YAuGe (space group P63mc) was studied in MS2, where its average volume per atom equals 20.4 Å^3/atom. Experiment gives it a volume of 20.52 Å³/atom (diffraction).